{"formula": "Cs4GaI5", "sg": "I4", "xc": "r2SCAN", "density [g/cm^3]": 3.738, "⟨d_NN⟩ [Å]": 3.521, "a-axis lattice constant [Å]": 11.92, "c [Å]": 7.726, "avg. NN distance at the Cs site (6 neighbors) [Å]": 3.867}
{"formula": "InGaP2", "sg": "P-4m2", "case": "4 + 4 superlattice", "xc": "r2SCAN", "density [g/cm^3]": 4.467, "⟨d_NN⟩ [Å]": 2.451, "a-axis lattice constant [Å]": 4.004, "c [Å]": 22.86, "mean nearest-neighbour (NN) distance of indium for a coordination number of 4 [Å]": 2.528, "mean nearest-neighbour (NN) distance of gallium for a coordination number of 4 [Å]": 2.395}
{"formula": "Sc2TeSe3", "sg": "#1", "xc": "r2SCAN", "density [g/cm^3]": 4.794, "⟨d_NN⟩ [Å]": 2.632, "a-axis lattice constant [Å]": 6.740, "cell length b [Å]": 6.799, "c [Å]": 7.598, "mean nearest-neighbor distance d_NN(Se) [Å]": 2.570}
{"formula": "Mg2CdZnTe4", "sg": "#111", "xc": "r2SCAN", "density [g/cm^3]": 4.665, "⟨d_NN⟩ [Å]": 2.724, "a-axis lattice constant [Å]": 6.405, "c [Å]": 6.393, "avg. NN distance at the Te site (4 neighbors) [Å]": 2.773}
{"formula": "LaLuCo2Si2", "sg": "#74", "xc": "r2SCAN", "density [g/cm^3]": 7.296, "⟨d_NN⟩ [Å]": 2.497, "a-axis lattice constant [Å]": 5.436, "cell length b [Å]": 5.451, "mean nearest-neighbour (NN) distance of lanthanum for a coordination number of 8 [Å]": 3.083, "mean nearest-neighbour (NN) distance of lutetium for a coordination number of 8 [Å]": 2.860}
{"formula": "Zn2SnSiSbAs3", "sg": "#1", "xc": "r2SCAN", "density [g/cm^3]": 5.228, "⟨d_NN⟩ [Å]": 2.455, "a-axis lattice constant [Å]": 5.844, "cell length b [Å]": 5.855, "c [Å]": 7.093, "avg. NN distance at the Sb site (4 neighbors) [Å]": 2.642}
{"formula": "La3YO6", "sg": "#8", "xc": "r2SCAN", "density [g/cm^3]": 6.355, "⟨d_NN⟩ [Å]": 2.343, "a-axis lattice constant [Å]": 13.79, "cell length b [Å]": 3.888, "c [Å]": 6.684, "β angle of the conventional unit cell [deg]": 118.7}
{"formula": "CsGaAsH", "sg": "P3m1", "xc": "r2SCAN", "density [g/cm^3]": 4.705, "⟨d_NN⟩ [Å]": 2.136, "a-axis lattice constant [Å]": 4.138, "c [Å]": 6.628, "avg. NN distance at the As site (3 neighbors) [Å]": 2.513}
{"formula": "1T-CrTe2", "xc": "rVV10", "density [g/cm^3]": 6.382, "⟨d_NN⟩ [Å]": 2.724, "a-axis lattice constant [Å]": 3.864, "c [Å]": 6.180, "avg. NN distance at the Cr site (6 neighbors) [Å]": 2.724, "lab value": "a = 3.79, c = 6.1 Å (1T, quoted from earlier experiment)"}
{"formula": "LaY3Ni4", "sg": "#8", "xc": "r2SCAN", "density [g/cm^3]": 6.444, "⟨d_NN⟩ [Å]": 2.697, "a-axis lattice constant [Å]": 7.543, "cell length b [Å]": 8.512, "c [Å]": 5.474, "β angle of the conventional unit cell [deg]": 110.1}
{"formula": "SrYPb4", "sg": "#119", "xc": "r2SCAN", "density [g/cm^3]": 8.338, "⟨d_NN⟩ [Å]": 3.153, "a-axis lattice constant [Å]": 4.435, "c [Å]": 20.36, "avg. NN distance at the Pb site (3 neighbors) [Å]": 3.020}
{"formula": "Hg2SeS", "sg": "#65", "xc": "r2SCAN", "density [g/cm^3]": 7.287, "⟨d_NN⟩ [Å]": 2.575, "a-axis lattice constant [Å]": 10.24, "cell length b [Å]": 10.61, "c [Å]": 4.296, "mean nearest-neighbour (NN) distance of sulfur for a coordination number of 4 [Å]": 2.579}